## ZnHg3Se4 (space group P-43m)
PET-OMat-S (machine-learned potential) results
E_f: -0.31 eV atom⁻¹

## AgCu5Sn2 (space group Pm)
rSCAN results
remark: doubtful: it includes the strain energy of another functional's geometry
E_f: 0.08 eV atom⁻¹

## rhombohedral WS2
DFT-PBE results
remark: doubtful: it includes the strain energy of another functional's geometry
E_f: -0.79 eV atom⁻¹
experimental value: WS2 (P63/mmc): formation enthalpy = -259.4 kJ/mol (thermochemical tables)

## NiCu2AuSn2 (space group I4mm)
PET-OMat-S (machine-learned potential) results
E_f: -0.09 eV atom⁻¹

## tetragonal MgSn2O3 (space group P4/nmm, tetragonal)
MACE-MPA-0 (machine-learned potential) results
remark: doubtful: it includes the strain energy of another functional's geometry
E_f: -1.76 eV atom⁻¹

## cubic HfPbO3 (space group Pm-3m, cubic), started as Pm-3m
DFT-PBE results
E_f: -2.53 eV atom⁻¹

## trigonal Zn4CuMgO6 (space group P3m1, trigonal)
MACE-MPA-0 (machine-learned potential) results
E_f: -1.59 eV atom⁻¹

## orthorhombic AlGaAuSb3 (space group Imm2, orthorhombic)
PW91 results
E_f: 0.00 eV atom⁻¹

## monoclinic NiPd2IrSi4 (space group Pm, monoclinic)
PET-OMat-S (machine-learned potential) results
E_f: -0.56 eV atom⁻¹

## rhombohedral Ga2B2PSb3 (space group R3m, rhombohedral)
LAK results
remark: doubtful: it includes the strain energy of another functional's geometry
E_f: 0.09 eV atom⁻¹

## Hg2Zn2S3Se (space group P3m1)
PET-OMat-S (machine-learned potential) results
E_f: -0.43 eV atom⁻¹

## pyrite-type CoTe2
MACE-MPA-0 (machine-learned potential) results
remark: doubtful: it includes the strain energy of another functional's geometry
E_f: -0.21 eV atom⁻¹
experimental value: CoTe2 (Pnnm): formation enthalpy = -19.5 kcal/mol (measured at 603-723 K, corrected to 298 K with estimated heat capacity change, emf cell)

## B2 CsBr
MACE-MPA-0+D3(BJ) (machine-learned potential) results
E_f: -2.04 eV atom⁻¹
experimental value: formation enthalpy = -400 kJ/mol (298 K)

## rhombohedral ordered Mg0.5Zn0.5Se (space group R3m, rhombohedral)
DFT-PBEsol results
E_f: -0.92 eV atom⁻¹

## orthorhombic ordered Hf0.5Ti0.5Ta0.5Nb0.5O4 (space group Cmm2, orthorhombic)
BLYP results
remark: doubtful: it includes the strain energy of another functional's geometry
E_f: -3.14 eV atom⁻¹

## scheelite-type ReNaO4
DFT-PBEsol results
E_f: -1.78 eV atom⁻¹
experimental value: formation enthalpy = -249.4 kcal/mol (298 K)

## tetragonal CoSi2 (space group I4/mmm, tetragonal)
DFT-PBEsol results
E_f: -0.21 eV atom⁻¹
experimental value: CoSi2 (Fm-3m): formation enthalpy = -98.7 kJ/mol (powder, 298 K, Knudsen effusion mass spectrometry)

## hexagonal FeS (space group P-62c, hexagonal)
SevenNet-l3i5 (machine-learned potential) results
remark: doubtful: it includes the strain energy of another functional's geometry
E_f: -0.28 eV atom⁻¹
experimental value: FeS (α, P-62c): formation enthalpy = -100 kJ/mol (298 K)

## wurtzite ZnO (space group P63mc)
MACE-MPA-0 (machine-learned potential) results
E_f: -1.57 eV atom⁻¹
experimental value: formation enthalpy = -1.805 eV/atom (zincite, 298 K)

## rhombohedral Sr2OS (space group R-3m, rhombohedral)
MACE-MPA-0 (machine-learned potential) results
E_f: -2.41 eV atom⁻¹

## orthorhombic V2S5 (space group Cmmm, orthorhombic)
DFT-r2SCAN results
remark: doubtful: it includes the strain energy of another functional's geometry
E_f: -0.54 eV atom⁻¹

## hexagonal Sn2W (space group P6222, hexagonal)
TPSS results
remark: doubtful: it includes the strain energy of another functional's geometry
E_f: 0.42 eV atom⁻¹

## orthorhombic ordered W0.5Mo0.5Si2 (space group Cmmm, orthorhombic)
LAK results
remark: doubtful: it includes the strain energy of another functional's geometry
E_f: -0.30 eV atom⁻¹

## SrCaZr2O6 (space group Cmmm)
DFT (LDA) results
remark: doubtful: it includes the strain energy of another functional's geometry
E_f: -3.62 eV atom⁻¹

## GeSi3C3Sn (space group R3m)
vdW-DF-cx results
E_f: 0.01 eV atom⁻¹

## tetragonal Y3O4Cl (space group P4/mmm, tetragonal)
SCAN results
remark: doubtful: it includes the strain energy of another functional's geometry
E_f: -3.62 eV atom⁻¹

## Zr3Nb2WN6 (space group Cmmm)
PET-OMat-S (machine-learned potential) results
E_f: -1.18 eV atom⁻¹

## rhombohedral GeScSbTe4 (space group R3m, rhombohedral)
rev-vdW-DF2 results
E_f: -0.37 eV atom⁻¹

## tetragonal Ta2Te (space group P4/nmm, tetragonal)
DFT (LDA) results
remark: doubtful: it includes the strain energy of another functional's geometry
E_f: -0.21 eV atom⁻¹

## AuCu3-type Pd3Sc
AM05 results
remark: doubtful: it includes the strain energy of another functional's geometry
E_f: -0.85 eV atom⁻¹

## monoclinic ordered Sn0.75Ge0.25O (space group Cm, monoclinic)
DFT (LDA) results
remark: doubtful: it includes the strain energy of another functional's geometry
E_f: -1.33 eV atom⁻¹

## Sb2SSeI2 (space group P21/m)
PET-MAD-S 1.6+D3(BJ) (machine-learned potential) results
E_f: -0.51 eV atom⁻¹